Within r²SCAN, tetragonal WRu$_4$Al$_3$ [I4/mmm, No. 139] is found to have a cell length a of 4.263 Å, a c of 12.03 Å, a calculated density of 10.16 g/cc, an avg. NN distance r$_{NN}$ of 2.594 Å, a d$_{min}$(W–first shell) of 2.613 Å and a longest W bond length in the first coordination shell of 2.613 Å.

triclinic ordered Mg$_{0.6}$Zn$_{0.4}$S$_{0.8}$Te$_{0.2}$ [P1, No. 1] was studied in HSE06 (remark: doubtful: it includes the strain energy of another functional's geometry), where its excess enthalpy over a mechanical mixture of I$\bar{4}$ Zn$_5$S$_4$Te and I$\bar{4}$ Mg$_5$S$_4$Te equals 15.75 meV atom⁻¹.

Within HSE06, MgCa2F6 [P-31m] (+1.5% uniaxial strain along [0001]) is found to have a calculated minimum direct band gap of 9.087 eV.

Within Stillinger-Weber (force field), Zn2Hg2SeTe3 [P3m1] is found to have a Voigt–Reuss–Hill shear modulus of 17.92 GPa, a Young's modulus E in the Hill approximation of 47.92 GPa, a C$_{11}$ of 75.96 GPa, a C$_{12}$ of 38.18 GPa, a C$_{13}$ of 34.37 GPa and a C$_{33}$ of 75.27 GPa.

Within r²SCAN, tetragonal SiS2 [I-42d] (+0.8% biaxial strain in the (110) plane) (remark: without LO-TO splitting) is found to have a maximum zone-center phonon frequency (no LO-TO splitting) of 544 cm-1. As measured, unstrained SiS2 (bulk chain structure of edge-sharing tetrahedra, Ibam) has a highest zone-centre phonon of 630 cm⁻¹ (Raman).

Ta10VMo [C2/m] was studied in PBEsol+DMFT, where its long-time d-shell moment in the paramagnet (maximum over sites) equals 0.612 μB, its largest instantaneous d-shell magnetic moment equals 1.951 μB and its m*/m$_{band}$ equals 1.097.

SrHfAu2 [P4/mmm] was studied in r2SCAN+rVV10, where its E$_f$ equals -0.6 eV atom⁻¹.

Within HSE06+BSE, rhombohedral LiAlS$_2$ [R$\bar{3}$m, No. 166] is found to have an E$_b$ (lowest direct exciton) of 0.345 eV and a n$_{BSE}$(589 nm) of 2.551.

Within PBEsol, cubic BAs [F-43m] (+2.25% shear strain between [110] and [001]) is found to have a total energy per atom referenced to zero strain of 3.213 meV atom⁻¹ and a τ$_{shear}$ of 3.376 GPa.

Within HSE06, orthorhombic BaPdGe$_3$ [Fmm2, No. 42] is found to have a cell volume per atom of 22 Å³/atom.

Within r²SCAN, orthorhombic Ir$_2$CuZn$_4$ [Cmmm, No. 65] is found to have an EPC constant λ of 0.167 and an electron mean free path at room temperature of 24.18 nm.

GeSe2 [I4/mcm] was studied in PBEsol, where its cell volume per atom equals 21 Å³/atom.

Within PBEsol, tetragonal LaSnC [P4/nmm, No. 129] is found to have a cell volume per atom of 23 Å³/atom.

NaIn2ClBr2 [I4/mmm] was studied in HSE06 (remark: without LO-TO splitting), where its maximum zone-center phonon frequency (no LO-TO splitting) equals 220 cm-1.

trigonal Ba$_3$SSe$_2$ [P$\bar{3}$m1, No. 164] was studied in HSE06, where its cell volume per atom equals 35 Å³/atom.

tetragonal RbNa$_2$BN$_2$ [I4/mmm, No. 139] was studied in PBEsol, where its Θ$_D$ (elastic) equals 309.7 K.